tetragonal caesium superoxide, under biaxial strain of -1.2% in the (001) plane by WC (remark: doubtful: the average over energy may be far from the value at the Fermi level itself, and can even change the other way) => D(E) averaged from about 0.2 eV below to about 0.2 eV above E$_{F}$ 2.261 states/eV per atom
BaMn$_{2}$Ge$_{2}$ [I4/mmm, #139], under biaxial strain of -1% in the (001) plane by PBEsol+DMFT => largest long-lived d-shell local moment in the paramagnetic state 2.441 μB, max. d-shell μ$_{inst}$ 2.938 μB
Cu2Sc2Se2TeS [P1], on the lattice of Cu2Al2Se2TeS by r2SCAN0 => computed smallest direct gap 2.854 eV
Cd2Zn3S2Te3 [R3m], +1% biaxial strain in the (0001) plane by Stillinger-Weber (force field) => volume 27 A^3/atom
Fe$_{5}$Co$_{3}$PtNi [P4mm, #99] by PBEsol (remark: doubtful) => D(E) averaged from about 0.2 eV below to about 0.2 eV above E$_{F}$ 0.870 states/eV per atom, spin polarization around the Fermi energy -61.46 %
C$_{4}$H$_{8}$N$_{2}$O$_{2}$Se [P$\bar{1}$, #2], uniaxial [010] strain of +3%, laterally clamped by rVV10 => computed electronic band gap 2.2 eV
Na$_{4}$CsH$_{5}$ [R$\bar{3}$m, #166] by DD-r2SCANH => computed electronic band gap 4.3 eV
Pt$_{7}$Ni$_{5}$ [Pmm2, #25], under biaxial strain of +1% in the (010) plane by PET-OMat-S (machine-learned potential) => volume 14 A^3/atom
Pb$_{5}$HgS$_{4}$Se$_{2}$ [P$\bar{6}$m2, #187] by SevenNet-0 (machine-learned potential) => lowest zone-center optical phonon frequency (negative if imaginary) 12.43 cm^-1
TaIr$_{3}$Al$_{2}$ [P6$_{3}$/mmc, #194] by r2SCAN => mass per unit volume 15.04 g/cm³, mean nearest-neighbor separation 2.565 Å, cell length a 4.166 Å, lattice parameter c 11.93 Å, average distance from the Ir site to the atoms in its nearest-neighbour shell 2.738 Å
BaSrPb4 [P2/m] by PBEsol => ΔE$_{f}$ -0.5 eV per atom
Nb3Al2 [P4/mbm] by r2SCAN => ΔE$_{f}$ -0.3 eV per atom
RhNiCu2Al4 [Imm2] by SevenNet-0 (machine-learned potential) (remark: doubtful: it relaxed to a cell whose proportions differ from the given one's by over 8%) => ΔE$_{f}$ -0.6 eV per atom
B$_{4}$BiAsSb$_{2}$ [Amm2, #38], under biaxial strain of -1.6% in the (001) plane by WC => computed smallest direct gap 0.491 eV
La$_{2}$SeH$_{4}$ [R$\bar{3}$m, #166] by r2SCANh => computed electronic band gap 3.1 eV
NiOF$_{3}$ [C2/m, #12] by PBEsol+DMFT => computed electronic band gap 1.5 eV
ZrSeTe [C2/m, #12], uniaxial [010] strain of +1.6%, laterally clamped by r2SCAN+D3(BJ) => mean nearest-neighbor separation 2.760 Å, minimum distance from Zr to its nearest neighbors 2.686 Å, longest Zr bond length in the first coordination shell 2.928 Å
SrMg$_{2}$Cu$_{2}$ [I4/mmm, #139] by r2SCAN => volume 22 A^3/atom
V$_{3}$Fe [Pm$\bar{3}$n, #223], with the lattice vectors of V$_{3}$Rh by PBEsol => largest single-site spin moment (m$_{max}$) 0.000 μB
Sc$_{2}$MnRh$_{3}$ [P$\bar{3}$m1, #164] by LDA => computed electronic band gap 0.0 eV
SiCl$_{2}$F$_{3}$I [Cmce, #64] by r2SCAN+D3(BJ) => longest Cl bond length in the first coordination shell 2.520 Å
Cs$_{2}$NaYbCl$_{6}$ [Fm$\bar{3}$m, #225] by PBEsol (remark: 4f levels left out) => computed smallest direct gap 5.351 eV
Ti$_{4}$GaC$_{2}$O [P$\bar{6}$m2, #187] by r2SCAN => D(E) averaged from about 0.2 eV below to about 0.2 eV above E$_{F}$ 0.360 states/eV per atom
L12 PuPd$_{3}$ [Pm$\bar{3}$m, #221] by HSE06 (remark: not the ground state) => computed electronic band gap 0.0 eV; vs experiment: band gap = 0 eV (a metal, no gap)
Ge3SSeTe [Cm] by HSE06 => computed smallest direct gap 0.651 eV
C$_{16}$H$_{12}$O$_{2}$Se$_{9}$ [P$\bar{1}$, #2], with the lattice vectors of C$_{16}$H$_{12}$O$_{2}$S$_{9}$ by LDA => electron band mass 5.12 m₀
diindium trioxide [Cmc2$_{1}$, #36], under biaxial strain of +1.5% in the (001) plane by GW (G0W0@HSE06) => computed smallest direct gap 3.384 eV; vs experiment: unstrained In2O3 (Ia-3): band gap = 2.61 eV
Hf$_{2}$Ir$_{2}$Co$_{2}$SnAl [P$\bar{4}$m2, #115] by LDA => total magnetic moment per atom 0.3 μB/atom
MnGa4 [Im-3m], +3% shear strain between [110] and [001] by HSE06 (remark: not the ground state) => D(E) averaged from about 0.2 eV below to about 0.2 eV above E$_{F}$ 0.295 states/eV per atom, spin polarization around the Fermi energy 39.01 %, largest single-site spin moment (m$_{max}$) 1.825 μB, E$_{strained}$ − E$_{unstrained}$ 2.425 meV per atom, shear stress component 1.688 GPa; vs experiment: MnGa4 (Im-3m): ordered moment = 0.8 μB (for Mn, at 1.5 K, by neutron powder diffraction, on a polycrystal)
Zr$_{3}$Pd$_{5}$ [P4/mmm, #123], uniaxial [110] strain of +2.25%, laterally clamped by r2SCAN-L => D(E) averaged from about 0.2 eV below to about 0.2 eV above E$_{F}$ 0.558 states/eV per atom
NaLi$_{2}$IrH$_{6}$ [P$\bar{3}$m1, #164] by PBEsol => isotropic shear modulus μ (Hill approximation) 14.45 GPa, E$_{Hill}$ 36.32 GPa, elastic stiffness coefficient c$_{11}$ 61.18 GPa, elastic stiffness coefficient c$_{12}$ 11.05 GPa, elastic stiffness coefficient c$_{13}$ 0.66 GPa
Hf$_{3}$VC$_{3}$N [R3m, #160] by PBEsol+DMFT => largest long-lived d-shell local moment in the paramagnetic state 0.158 μB, max. d-shell μ$_{inst}$ 1.763 μB, quasiparticle mass renormalisation 1.172